First-principles data

Compound & Space group & System & Functional & Remark & Highest phonon wavenumber at q = 0 (without LO–TO splitting) [1/cm] & observed \\
\hline
NaCl-type barium sulphide & - & - & DFT (r2SCAN) & without LO-TO splitting & 148 & highest zone-centre phonon 150 cm⁻¹ (infrared reflection TO mode) \\
heazlewoodite-type nickel subselenide & - & -0.5% biaxial strain in the (0001) plane & DFT (LDA) & without LO-TO splitting & 298 & - \\
InPS3 & Immm & - & DFT-PBE & without LO-TO splitting & 618 & - \\
ScIn2GaO6 & R3, no. 146 & - & r²SCAN+D3(BJ) & without LO-TO splitting & 645 & - \\
fluorite-type platinum dialuminide & Fm-3m, no. 225 & - & DFT-PBE & without LO-TO splitting & 286 & - \\
NaNbSe2 & P6_3/mmc, no. 194 & +2.4% biaxial strain in the (0001) plane & MACE-MPA-0 (machine-learned potential) & without LO-TO splitting & 261 & - \\
wurtzite zinc(II) selenide & P6_3mc, no. 186 & +1.5% biaxial strain in the (0001) plane, other dimensions held & DFT-PBEsol & without LO-TO splitting & 206 & unstrained ZnSe (zinc blende, F-43m): highest zone-centre phonon 205 cm⁻¹ (powder, 300 K, Raman scattering) \\
Sr2HfZrO6 & P4/m, no. 83 & - & MACE-MPA-0+D3(BJ) (machine-learned potential) & without LO-TO splitting & 765 & - \\
ZnNb2Se6 & P4_2/mnm, no. 136 & - & PET-OMat-S (machine-learned potential) & without LO-TO splitting & 255 & - \\
MgCd5S3Se3 & P3m1, no. 156 & - & PET-MAD-S 1.6 (machine-learned potential) & without LO-TO splitting & 326 & - \\
RbAu4Ga6 & P-6m2, no. 187 & - & PET-OMat-S (machine-learned potential) & without LO-TO splitting & 158 & - \\
InGaPAs & R3m, no. 160 & +1.5% uniaxial strain along [0001], other dimensions held & DFT-PBEsol & without LO-TO splitting & 307 & - \\